Computed values

Calculations on a Mg-for-Al substitution (Mg_Al) in ordered Ga0.25Al0.75N (Pm) (1a position with (x, y, z) = (0.5, 0, 0.33)) with r2SCAN with HSE06 band edges (remark: further charges may be stable) yield a zero phonon line (electron capture at charge 0) of 4.04 eV, a relaxation energy (electron capture at charge 0) of 0.61 eV, a mean phonon energy (electron capture at charge 0) of 72 meV, a lower bound on the Huang Rhys factor (electron capture at charge 0) of 8.5, a classical barrier to nonradiative capture (electron capture at charge 0) of 4.77 eV and an emission peak if radiative (electron capture at charge 0) of 3.43 eV. Calculations on the CaSnO3(001) surface (Pnma) (terminated by 2 O over O, from the bulk band edges) with DFT-HSE06 yield an ionization potential of 7.49 eV. Measurements on CaSnO3 (Pnma) find an ionisation energy of 8.207 eV (film, 17 nm, in situ UPS). With r2SCAN with HSE06 band edges, we obtain for Zn on the S site (Zn_S) in Sr2ZnS3 (Pnma) (4c lattice site at (0.01, 0.25, 0.4) in reduced coordinates) a unpaired electrons (charge +2) of 0.00, a unpaired electrons (charge +1) of 1, a unpaired electrons (charge 0) of 0.00, a unpaired electrons (charge -1) of 1 and a unpaired electrons (charge -2) of 0.00. Calculations on the rutile PdO2(001) surface (terminated by PdO2 over PdO2) with DFT-r2SCAN yield a work function of 5.82 eV.